DFT results

According to DFT (PBEsol), orthorhombic Ta3VSe16I2 [F222, #22] has a mean atomic volume of 26 Å^3/atom.
According to PET-OMat-S (machine-learned potential), Sc2O3 [P-3m1] has a mean atomic volume of 11 Å^3/atom. As measured, Sc2O3 (Ia-3) has a volume of 11.92 Å³/atom (diffraction).
According to DFT (PBE), α-Pt2Si has a mean atomic volume of 16 Å^3/atom. In experiments on Pt2Si (I4/mmm), the volume is 15.49 Å³/atom (diffraction).
According to PET-OMAD-S (machine-learned potential), monoclinic Sc2InN3 [C2/m, #12] has a mean atomic volume of 12 Å^3/atom.
At the MACE-MPA-0 (machine-learned potential) level, monoclinic ordered Ge0.4Si0.6O2 [C2, #5] (+1% biaxial strain in the (001) plane) shows a mean atomic volume of 23 Å^3/atom.
According to GFN1-xTB (tight binding), hexagonal BN [P6_3/mmc, #194] (started as NiAs type) has a mean atomic volume of 6 Å^3/atom. When BN (F-43m) is measured, the volume is 5.91 Å³/atom (diffraction).
At the SevenNet-l3i5 (machine-learned potential) level, rhombohedral SnSi11 [R3, #146] (+3% biaxial strain in the (0001) plane) shows a mean atomic volume of 22 Å^3/atom.
At the DFT (PBEsol) level, tetragonal TaCuAl2 [I4/mmm, #139] shows a mean atomic volume of 15 Å^3/atom.
According to PET-MAD-S 1.6 (machine-learned potential), In8SeSTe6 [Cmm2] has a mean atomic volume of 32 Å^3/atom.
According to DFT (PBEsol), marcasite-type FeSe2 [Pnnm] has a mean atomic volume of 16 Å^3/atom. When it is measured, the volume is 16.52 Å³/atom (198 K, diffraction).
At the DFT (PBE) level, rock-salt SnTe [Fm-3m, #225] (at 3 GPa) shows a mean atomic volume of 31 Å^3/atom. Measurements on SnTe (Fm-3m) at ambient pressure find a volume of 31.45 Å³/atom (diffraction).
At the DFT (PBE) level, BaZrO2F2 [R3m] shows a mean atomic volume of 15 Å^3/atom.
At the MACE-MPA-0 (machine-learned potential) level, orthorhombic InAuO [Cmme, #67] (at 6 GPa) shows a mean atomic volume of 18 Å^3/atom.
At the r²SCAN+rVV10 level, GeSi5C6 [P3m1] shows a mean atomic volume of 11 Å^3/atom.
According to rigid-ion Morse (force field), tetragonal ordered BaTi0.5Zr0.5O3 [P4/mmm, #123] (at 6 GPa) has a mean atomic volume of 13 Å^3/atom.
At the RPBE level, TiSiO4 [P-3m1] shows a mean atomic volume of 21 Å^3/atom.
At the DFT (PBEsol) level, rhombohedral ordered In0.5Ga0.5P0.5Sb0.5 [R3m, #160] shows a mean atomic volume of 27 Å^3/atom.
At the SevenNet-0 (machine-learned potential) level, Zr3HfO8 [R-3m] shows a mean atomic volume of 11 Å^3/atom.
According to SevenNet-l3i5 (machine-learned potential), cubic ordered Mg0.75Zn0.25O [Pm-3m, #221] has a mean atomic volume of 10 Å^3/atom.
According to DFT (PBE), cubic PbNbO3 [Pm-3m, #221] has a mean atomic volume of 14 Å^3/atom.
According to DFT (PBEsol), Cs2SnGeBr3Cl3 [Pmmm] has a mean atomic volume of 33 Å^3/atom.
According to DFT (PBE), cubic OsPb [P2_13, #198] has a mean atomic volume of 20 Å^3/atom.
At the PET-OMAD-S (machine-learned potential) level, WC-type TaC shows a mean atomic volume of 11 Å^3/atom. When TaC (Fm-3m) is measured, the volume is 11.04 Å³/atom (diffraction).
At the r²SCAN+D3(BJ) level, monoclinic Cd2SnZnO4 [Pm, #6] (-1.2% biaxial strain in the (001) plane) shows a mean atomic volume of 15 Å^3/atom.